According to GW (G₀W₀@PBE), A15 V3Si (Pm-3n) (+1.5% uniaxial strain along [111]) has a D(E) averaged from about 0.2 eV below to about 0.2 eV above EF of 1.269 states/eV per atom. According to DFT (r2SCAN), Sc5In4Sn intermetallic (P4/mmm) has a D(E) averaged from about 0.2 eV below to about 0.2 eV above EF of 0.973 states/eV per atom. According to DFT (PBEsol), BaCoS2O8 (R-3) has a magnetization M of 0.25 μ_B/atom. At the DFT (r2SCAN) level, Pb2CdS2Se (Imm2) (shear strain of +1.5% between the [001] and [100] directions) shows a hole effective mass (harmonic mean over directions) of 0.261 m0, an energy difference ΔE with respect to the unstrained lattice of 0.546 meV per atom and a σ_shear of 0.460 GPa. At the r2SCAN+D3(BJ) level, C8H6Br4 (P-1) shows a mean atomic volume of 14.6 Å³ per atom. Experimentally, it has a volume of 14.70 Å³/atom (100 K, diffraction). According to DFT-LDA, NbSn2S2Se4 (P3m1) (+2.4% biaxial strain in the (0001) plane) has a D(E) averaged from about 0.2 eV below to about 0.2 eV above EF of 0.563 states/eV per atom. At the DFT (r2SCAN) level, the magnesium manganese mercury telluride MgMn2Hg2Te5 (Imm2) shows a calculated bandgap of 0.57 eV. At the r2SCAN+D3(BJ) level, TeP2O6F2 (P-3) shows a mean atomic volume of 14.0 Å³ per atom. According to WC, zinc telluride (ZnTe) (Pnma) has a calculated lowest direct band-gap energy E_dir of 1.405 eV. Measurements on ZnTe (F-43m) find a band gap of 2.28 eV (298 K). According to DFT (r2SCAN), Ag2SnSe3 (Cmc21) (-4.5% biaxial strain in the (001) plane, other dimensions held) has a calculated lowest direct band-gap energy E_dir of 0.307 eV. At the RPA@PBEsol level, Hf2FeIn (P4/mmm) (remark: doubtful: it includes the strain energy of another functional's geometry) shows an E_form of -0.18 eV atom⁻¹. According to DFT (r2SCAN), CoNiAgAl3 intermetallic (I4/mmm) (I4/mmm-ordered, unlike-pair fraction 100%) has a lattice parameter along the a axis of 4.038 angstrom, a unit-cell edge length c of 19.23 angstrom, a density of 6.492 g/cc and an average nearest-neighbor distance of 2.509 angstrom.